{"compound": "ScIn2AlO6", "space_group": "R3, No. 146", "method": "DFT (PBE)", "elastic stiffness coefficient c33 [GPa]": 240.6, "elastic stiffness coefficient c44 [GPa]": 68.67, "Voigt-Reuss-Hill Poisson ratio ν_VRH": 0.312, "polycrystalline longitudinal elastic wave velocity vl [km s⁻¹]": 6.877, "polycrystalline shear wave velocity [km s⁻¹]": 3.592, "θD^el [K]": 527.2}
{"compound": "YPtSn2", "space_group": "P4/mmm, No. 123", "method": "DFT (PBE)", "elastic stiffness coefficient c33 [GPa]": 115.3, "elastic stiffness coefficient c44 [GPa]": 31.15, "Voigt-Reuss-Hill Poisson ratio ν_VRH": 0.370, "polycrystalline longitudinal elastic wave velocity vl [km s⁻¹]": 3.508, "polycrystalline shear wave velocity [km s⁻¹]": 1.591, "θD^el [K]": 188.9}
{"compound": "TiSe2", "space_group": "P-3m1, No. 164", "system": "lattice parameters set to HfSe2 values", "method": "PBE+D3(BJ)", "elastic stiffness coefficient c33 [GPa]": 10.82, "elastic stiffness coefficient c44 [GPa]": 8.50, "Voigt-Reuss-Hill Poisson ratio ν_VRH": 0.074, "experimental value": "unstrained TiSe2 (P-3m1): C33 39 GPa; unstrained TiSe2 (trigonal, P-3m1): C44 14.3 GPa (single crystal, inelastic neutron scattering)"}
{"compound": "In2AlPSb2", "space_group": "I-4m2", "method": "DFT (PBEsol)", "elastic stiffness coefficient c33 [GPa]": 77.32, "elastic stiffness coefficient c44 [GPa]": 33.68, "Voigt-Reuss-Hill Poisson ratio ν_VRH": 0.286, "calculated Vickers hardness (empirical relation) [GPa]": 3.984, "polycrystalline longitudinal elastic wave velocity vl [km s⁻¹]": 4.210, "polycrystalline shear wave velocity [km s⁻¹]": 2.304}
{"compound": "CdZnSSe", "space_group": "P3m1, No. 156", "method": "DFT (PBEsol)", "elastic stiffness coefficient c33 [GPa]": 112.9, "elastic stiffness coefficient c44 [GPa]": 17.83, "Voigt-Reuss-Hill Poisson ratio ν_VRH": 0.347, "polycrystalline longitudinal elastic wave velocity vl [km s⁻¹]": 4.237, "polycrystalline shear wave velocity [km s⁻¹]": 2.052, "θD^el [K]": 239.4}
{"compound": "ScInN2", "space_group": "P3m1", "method": "DFT (PBE)", "elastic stiffness coefficient c33 [GPa]": 162.7, "elastic stiffness coefficient c44 [GPa]": 47.17, "Voigt-Reuss-Hill Poisson ratio ν_VRH": 0.335, "polycrystalline longitudinal elastic wave velocity vl [km s⁻¹]": 6.165, "polycrystalline shear wave velocity [km s⁻¹]": 3.072, "θD^el [K]": 413.5}
{"compound": "Mg2HfSnO6", "space_group": "R3", "method": "DFT (PBE)", "elastic stiffness coefficient c33 [GPa]": 255.6, "elastic stiffness coefficient c44 [GPa]": 90.61, "Voigt-Reuss-Hill Poisson ratio ν_VRH": 0.263, "polycrystalline longitudinal elastic wave velocity vl [km s⁻¹]": 6.600, "polycrystalline shear wave velocity [km s⁻¹]": 3.743, "θD^el [K]": 547.1}
{"compound": "wurtzite CdTe", "method": "BLYP", "elastic stiffness coefficient c33 [GPa]": 59.17, "elastic stiffness coefficient c44 [GPa]": 10.88, "Voigt-Reuss-Hill Poisson ratio ν_VRH": 0.327, "polycrystalline longitudinal elastic wave velocity vl [km s⁻¹]": 3.069, "polycrystalline shear wave velocity [km s⁻¹]": 1.557, "θD^el [K]": 153.4, "experimental value": "CdTe (F-43m): longitudinal speed of sound 3.08 km/s, Debye temperature 162.7 K (single crystal, from elastic constants); CdTe (zincblende, F-43m): Poisson's ratio 0.41, transverse speed of sound 1.7 km/s (300 K)"}
{"compound": "MoWO6", "space_group": "P4/mmm, No. 123", "method": "DFT (r2SCAN)", "elastic stiffness coefficient c33 [GPa]": 631.0, "elastic stiffness coefficient c44 [GPa]": 71.81, "Voigt-Reuss-Hill Poisson ratio ν_VRH": 0.273, "polycrystalline longitudinal elastic wave velocity vl [km s⁻¹]": 8.542, "polycrystalline shear wave velocity [km s⁻¹]": 4.776, "θD^el [K]": 662.4}
{"compound": "InAlN2", "space_group": "P4/mmm", "method": "DFT (r2SCAN)", "elastic stiffness coefficient c33 [GPa]": 347.9, "elastic stiffness coefficient c44 [GPa]": 190.6}
{"compound": "S", "space_group": "P3121", "method": "DFT-LDA", "elastic stiffness coefficient c33 [GPa]": 135.0, "elastic stiffness coefficient c44 [GPa]": 21.96, "Voigt-Reuss-Hill Poisson ratio ν_VRH": 0.288, "polycrystalline longitudinal elastic wave velocity vl [km s⁻¹]": 3.877, "polycrystalline shear wave velocity [km s⁻¹]": 2.114, "θD^el [K]": 253.5, "experimental value": "S (amorphous, glassy): Poisson's ratio 0.379 (273 K); S (α, orthorhombic, Fddd): Debye temperature 527 K (298 K)"}
{"compound": "Ga2PAs", "space_group": "P3m1, No. 156", "method": "DFT (PBEsol)", "elastic stiffness coefficient c33 [GPa]": 159.4, "elastic stiffness coefficient c44 [GPa]": 42.51, "Voigt-Reuss-Hill Poisson ratio ν_VRH": 0.242, "calculated Vickers hardness (empirical relation) [GPa]": 7.254, "polycrystalline longitudinal elastic wave velocity vl [km s⁻¹]": 5.435, "polycrystalline shear wave velocity [km s⁻¹]": 3.173}
{"compound": "MgZnS2", "space_group": "R-3m, No. 166", "method": "DFT (PBE)", "elastic stiffness coefficient c33 [GPa]": 151.6, "elastic stiffness coefficient c44 [GPa]": 33.82, "Voigt-Reuss-Hill Poisson ratio ν_VRH": 0.293, "polycrystalline longitudinal elastic wave velocity vl [km s⁻¹]": 5.979, "polycrystalline shear wave velocity [km s⁻¹]": 3.237, "θD^el [K]": 416.3}
{"compound": "anti-rutile Ti2N", "method": "DFT (r2SCAN)", "elastic stiffness coefficient c33 [GPa]": 465.0, "elastic stiffness coefficient c44 [GPa]": 153.2, "Voigt-Reuss-Hill Poisson ratio ν_VRH": 0.263, "polycrystalline longitudinal elastic wave velocity vl [km s⁻¹]": 8.752, "polycrystalline shear wave velocity [km s⁻¹]": 4.961, "θD^el [K]": 712.0}
{"compound": "HfSSe", "space_group": "P-3m1, No. 164", "method": "PBE+D3(BJ)", "elastic stiffness coefficient c33 [GPa]": 44.31, "elastic stiffness coefficient c44 [GPa]": 12.76, "Voigt-Reuss-Hill Poisson ratio ν_VRH": 0.208}
{"compound": "α-GeTe", "method": "rVV10", "elastic stiffness coefficient c33 [GPa]": 36.82, "elastic stiffness coefficient c44 [GPa]": 22.81, "Voigt-Reuss-Hill Poisson ratio ν_VRH": 0.237, "polycrystalline longitudinal elastic wave velocity vl [km s⁻¹]": 3.301, "polycrystalline shear wave velocity [km s⁻¹]": 1.939, "θD^el [K]": 207.4, "experimental value": "Poisson's ratio 0.27 (resonant ultrasound spectroscopy at room temperature), longitudinal speed of sound 3437 m/s, transverse speed of sound 1.959 km/s (rhombohedral, ceramic, 300 K, ultrasonic flaw detector), Debye temperature 215.3 K (rhombohedral, ceramic, 300 K, from elastic constants, derived from ultrasonic sound velocities)"}
{"compound": "Mg2GeSiO6", "space_group": "R3, No. 146", "method": "DFT (r2SCAN)", "elastic stiffness coefficient c33 [GPa]": 340.5, "elastic stiffness coefficient c44 [GPa]": 98.98, "Voigt-Reuss-Hill Poisson ratio ν_VRH": 0.250, "polycrystalline longitudinal elastic wave velocity vl [km s⁻¹]": 9.012, "polycrystalline shear wave velocity [km s⁻¹]": 5.205, "θD^el [K]": 820.4}
{"compound": "wurtzite SiC", "system": "B4-type starting model", "method": "PBE+D3", "elastic stiffness coefficient c33 [GPa]": 550.1, "elastic stiffness coefficient c44 [GPa]": 158.1, "Voigt-Reuss-Hill Poisson ratio ν_VRH": 0.159, "calculated Vickers hardness (empirical relation) [GPa]": 29.14, "polycrystalline longitudinal elastic wave velocity vl [km s⁻¹]": 12.17, "polycrystalline shear wave velocity [km s⁻¹]": 7.751, "experimental value": "SiC (4H, P63mc): Poisson's ratio 0.14; SiC (phase not stated): longitudinal speed of sound 11.94 km/s (ceramic, sintered, 3.16 g/cm3), transverse speed of sound 7.52 km/s (ceramic, 293 K, sintered); SiC (α, P63mc): Vickers hardness 24 GPa (298 K, approximate value, micro Vickers indentation)"}
{"compound": "Ba2TiO4", "space_group": "I4/mmm, No. 139", "method": "optB88-vdW", "elastic stiffness coefficient c33 [GPa]": 160.9, "elastic stiffness coefficient c44 [GPa]": 43.59}
{"compound": "InAlCdO4", "space_group": "R3m, No. 160", "method": "DFT (PBEsol)", "elastic stiffness coefficient c33 [GPa]": 290.9, "elastic stiffness coefficient c44 [GPa]": 23.31, "Voigt-Reuss-Hill Poisson ratio ν_VRH": 0.390, "polycrystalline longitudinal elastic wave velocity vl [km s⁻¹]": 5.898, "polycrystalline shear wave velocity [km s⁻¹]": 2.502, "θD^el [K]": 365.0}
{"compound": "InAlO3", "space_group": "R-3c", "method": "DFT (PBE)", "elastic stiffness coefficient c33 [GPa]": 284.3, "elastic stiffness coefficient c44 [GPa]": 83.85, "Voigt-Reuss-Hill Poisson ratio ν_VRH": 0.324, "polycrystalline longitudinal elastic wave velocity vl [km s⁻¹]": 6.718, "polycrystalline shear wave velocity [km s⁻¹]": 3.425, "θD^el [K]": 525.4}
{"compound": "Ti3Mo3C2N4", "space_group": "P-3m1, No. 164", "method": "DFT (PBEsol)", "elastic stiffness coefficient c33 [GPa]": 681.5, "elastic stiffness coefficient c44 [GPa]": 143.1, "Voigt-Reuss-Hill Poisson ratio ν_VRH": 0.280, "polycrystalline longitudinal elastic wave velocity vl [km s⁻¹]": 8.592, "polycrystalline shear wave velocity [km s⁻¹]": 4.750, "θD^el [K]": 732.5}
{"compound": "InY2AlN4", "space_group": "P3m1, No. 156", "method": "DFT (PBEsol)", "elastic stiffness coefficient c33 [GPa]": 156.5, "elastic stiffness coefficient c44 [GPa]": 40.25}
{"compound": "SrZrO2Te", "space_group": "P4/mmm", "method": "DFT (PBEsol)", "elastic stiffness coefficient c33 [GPa]": 136.8, "elastic stiffness coefficient c44 [GPa]": 19.36, "Voigt-Reuss-Hill Poisson ratio ν_VRH": 0.277}